Calculated properties

GaHfSe3 [R-3] was studied in DFT-HSE06, where its theoretical E_g equals 1.18 eV.
Within HSEsol, AuCs17Pr18S36 [Amm2] (remark: 4f levels left out) is found to have a theoretical E_g of 2.96 eV.
Ni2Cu2Zn3Sn [Pn-3m] was studied in DFT-r2SCAN, where its theoretical E_g equals 0.00 eV.
Nd2O3 [R-3c] was studied in DFT-HSE06 (remark: 4f levels left out), where its theoretical E_g equals 5.21 eV. Experimentally, Nd2O3 (P-3m1) has a band gap of 4.7 eV (single crystal, optical absorption edge).